Simulation summary

Within DFT (r2SCAN), α-tungsten diphosphide is found to have a mean atomic volume of 14.7 Å³/atom. Measurements on it find a volume of 14.60 Å³/atom (diffraction).

W2S3Te [Imm2] (+0.5% uniaxial strain along [100]) was studied in PBE+D3(BJ), where its mean atomic volume equals 19.4 Å³/atom.

IrPt3Si4 [Pm, no. 6] (biaxial ε_∥ = +2.4%, (010) plane) was studied in DFT (r2SCAN), where its mean atomic volume equals 15.1 Å³/atom.

TiTaGe2 [Pmm2, no. 25] (biaxial ε_∥ = +2%, (100) plane) was studied in MACE-MPA-0 (machine-learned potential), where its mean atomic volume equals 16.6 Å³/atom.

Within PET-OMAD-S+D3(BJ) (machine-learned potential), In4Ga2As3Sb3 [C2, no. 5] (+1.2% uniaxial strain parallel to [001]) is found to have a mean atomic volume of 28.3 Å³/atom.

Within DFT (PBEsol), EuGaO3 [C2/m, no. 12] (-0.8% uniaxial strain parallel to [100]) is found to have a mean atomic volume of 13.7 Å³/atom.

Within DFT (r2SCAN), CsCl-type LaHg is found to have a mean atomic volume of 29.7 Å³/atom. When it is measured, the volume is 28.25 Å³/atom (diffraction).

PdNiSi2 [Pmn21] (-1.2% uniaxial strain along [010]) was studied in PET-MAD-S 1.6 (machine-learned potential), where its mean atomic volume equals 13.4 Å³/atom.